Calculated properties

A neutral Te vacancy in 2H-MoTe2 (space group P63/mmc) (24-atom cell) was studied in r²SCAN+rVV10, where its average outward breathing displacement of the defect's nearest neighbours equals -0.077 Å and its maximum change in position of a host atom equals 0.091 Å.

Within LDA, the (101) surface plane of yttrium bismuth oxide Y2BiO2 (space group I4/mmm, No. 139) (3.7 Å film) is found to have an average DOS within approximately ±0.2 eV of the Fermi level of 0.338 states/eV per atom.

Within PET-OMat-S (machine-learned potential), the neutral point defect Gd(i) in rock-salt gadolinium antimonide (32-atom cell, Sb-rich) is found to have an energy of formation of 5.0 eV.

Within GGA-PBEsol, cadmium tin arsenide (11-20) (space group R-3m, No. 166) (8.0 Å film) is found to have a γ_surf of 0.6 J/m^2.

TiWMoHfO8 (space group Pm, No. 6) was studied in SevenNet-0 (machine-learned potential) (remark: doubtful: it relaxed to a cell whose proportions differ from the given one's by over 8%), where its maximum zone-centre vibrational frequency of the computational cell equals 725.2 cm^-1 and its enthalpy of mixing ΔH_mix from the P2/m end members HfW2TiO8 and HfMo2TiO8 equals -22.81 meV/atom.

A sheet of silver nitrite (space group Imm2, No. 44) (1 layer) was studied in rev-vdW-DF2, where its ionization potential (IP) equals 6.6 eV.

Within SevenNet-0 (machine-learned potential), the neutral point defect V(Rb) in vacancy-ordered double perovskite WRb2Cl6 (space group Fm-3m, No. 225) (36-atom cell, from the pure elements) is found to have an energy of formation of 3.0 eV.

strontium monosilicide (100) (space group Cmcm, No. 63) (7.1 Å film) was studied in PBE+D4 (remark: doubtful: it includes the strain energy of another functional's geometry), where its γ_surf equals 1.1 J/m^2.

the sodium scandium chloride NaScCl4 (space group Pbcn, No. 60) was studied in GGA-PBE, where its cell length a equals 6.340 Å, its length of lattice vector b equals 15.63 Å and its lattice parameter c equals 6.411 Å. In the lab, it shows a = 6.188, b = 15.543, c = 6.367 Å (diffraction, on the paper's own axes).

ScAlGa6O12 (space group P1) was studied in LDA (remark: doubtful: it includes the strain energy of another functional's geometry), where its enthalpy of mixing ΔH_mix from the Cm end members ScGa3O6 and AlGa3O6 equals 7.238 meV/atom.

Within GGA-PBE, AlGa4N3P2 (space group Cm, No. 8) is found to have an average DOS within approximately ±0.4 eV of the Fermi level of 0.053 states/eV per atom.

Within GGA-PBEsol, ZrTiNbN3 (space group Imm2) is found to have an average DOS within approximately ±0.4 eV of the Fermi level of 0.406 states/eV per atom.

A sheet of PtSSe was studied in r²SCAN, where its average DOS within approximately ±0.4 eV of the Fermi level equals 0.001 states/eV per atom.

Within GGA-PBEsol, beta-Sn (space group I41/amd) is found to have a cell length a of 5.822 Å, a lattice parameter c of 3.161 Å, a density of 7.357 g/cm3, a mean distance to the closest neighbouring atom of 3.017 Å and a mean bond length at the Sn site for 6-fold coordination of 3.065 Å. When it is measured, a = 5.82, c = 3.18 Å (tetragonal, 293 K) and the density is 7.298 g/cm³ (β (white, tetragonal)).

Within LDA, the hafnium tantalum silicide HfTaSi (space group Fmmm, No. 69) (remark: doubtful: it includes the strain energy of another functional's geometry) is found to have a formation energy from the elements of -0.7 eV per atom.

Within PBE0@PBE, the (100) surface plane of indium gallium phosphide In2Ga3P5 (space group Imm2, No. 44) (6.0 Å film) is found to have an electron affinity χ of 4.2 eV.

A sheet of alpha-tin monoxide (2 layers) was studied in LDA, where its ionization potential (IP) equals 4.5 eV. As measured, SnO (P4/nmm) has an ionisation energy of 4.65 eV (film, p-type, measured in air, photoelectron spectroscopy in air).

Zn5S4Se (space group Imm2) was studied in GGA-PBEsol, where its mh* (harmonic average over directions) equals 0.361 mₑ.

BeGePAs (11-20) (space group R3m, No. 160) (7.5 Å film) was studied in LDA, where its electron affinity χ equals 4.9 eV.

A sheet of Sb2Se2S was studied in PBEsol+D3(BJ) (remark: doubtful: it includes the strain energy of another functional's geometry), where its enthalpy of mixing from the two-dimensional end members Sb2S3 and Sb2Se3 of the same structure type equals -0.130 meV/atom.

Within PET-OMAD-S (machine-learned potential), TaZrSiGe (space group Pmmm, No. 47) is found to have a cell volume per atom of 17 Å³ per atom.

The (110) surface of Pb2SSe (space group P4/mmm) (11.9 Å film) was studied in LDA, where its ionization potential (IP) equals 4.6 eV.

Within SevenNet-l3i5 (machine-learned potential), the neutral point defect V(Li) (site 4 of 6) in Li6SbAsO8 (space group P2, No. 3) (32-atom cell, from the pure elements) is found to have an energy of formation of 4.0 eV.

Within PET-MAD-S 1.6 (machine-learned potential), alpha-sodium disulfide (10-10) (4.4 Å film) is found to have a γ_surf of 0.5 J/m^2.